{"formula": "MoReTe4", "sg": "P-6m2, hexagonal", "xc": "rev-vdW-DF2", "density [g/cm³]": 8.606, "mean distance to the nearest neighbour [Å]": 2.719, "lattice constant a [Å]": 3.587, "lattice constant c [Å]": 13.72, "mean distance from the Mo site to its 6 nearest neighbours [Å]": 2.742}
{"formula": "Ti2NbN3", "sg": "Pmmn, orthorhombic", "xc": "PET-MAD-S 1.6 (machine-learned potential)", "highest zone-centre vibration of the computed cell [cm⁻¹]": 570.9, "energy relative to the Pmmm order [meV/atom]": -8.075}
{"formula": "TiTaRu2", "sg": "P4/mmm, tetragonal", "case": "at 8 GPa", "xc": "DFT-PBEsol", "change in volume [%]": -2.932}
{"formula": "vacancy-ordered double perovskite Cs2PbCl6", "sg": "Fm-3m", "case": "at 3 GPa", "xc": "PW91", "volume [Å³/atom]": 29, "observed": "Cs2PbCl6 (Fm-3m) at ambient pressure: volume = 31.38 Å³/atom (diffraction)"}
{"formula": "ordered Ge0.5Sn0.5S0.5Se0.5", "sg": "R3m, rhombohedral", "case": "(0001) plane strained biaxially by -1%", "xc": "DFT-HSE06", "remark": "doubtful: the step to a band edge, which was taken from another method's bands, may not hold here", "theoretical band gap [eV]": 0.2}
{"formula": "CoAgAl2", "sg": "P4/mmm, tetragonal", "xc": "DFT-PBEsol", "density of states within about 0.2 eV of the Fermi level [states/eV per atom]": 0.338, "mean Fermi velocity [10⁵ m/s]": 6.258, "spin polarisation near the Fermi level [%]": 7.54, "shear modulus (Hill average) [GPa]": 60.91, "Young's modulus (Hill average) [GPa]": 159.1, "elastic constant C11 [GPa]": 238.6}
{"formula": "WGeSi", "sg": "Cmcm, orthorhombic", "case": "+2% biaxial strain in (010), no Poisson relaxation", "xc": "DFT-r2SCAN", "energy relative to the unstrained cell [meV/atom]": 17.12, "mean in-plane stress, positive in tension [GPa]": 9.389}
{"formula": "Bi2SbTe3", "sg": "P3m1, trigonal", "xc": "DFT (LDA)", "bulk modulus [GPa]": 44}
{"formula": "Y3CoAu5", "sg": "R-3, rhombohedral", "xc": "DFT-PBE", "volume [Å³/atom]": 21}
{"formula": "LiNbO3-type MnTiO3", "case": "+3% biaxial strain in (0001), no Poisson relaxation", "xc": "DFT-r2SCAN", "largest spin moment on one atom [μB]": 4.489, "energy relative to the unstrained cell [meV/atom]": 24.50, "mean in-plane stress, positive in tension [GPa]": 11.72, "observed": "unstrained MnTiO3 (R3c): ordered moment = 3.9 μB (for Mn, 2 K, neutron diffraction)"}
{"formula": "Mo2Se3Te", "sg": "Pmn21", "xc": "DFT (LDA)", "remark": "doubtful", "electron effective mass [m_e]": 0.52}
{"formula": "Nb2W2Mo", "sg": "I4/mmm, tetragonal", "case": "(001) plane strained biaxially by +4.5%", "xc": "DFT-PBE", "volume [Å³/atom]": 18}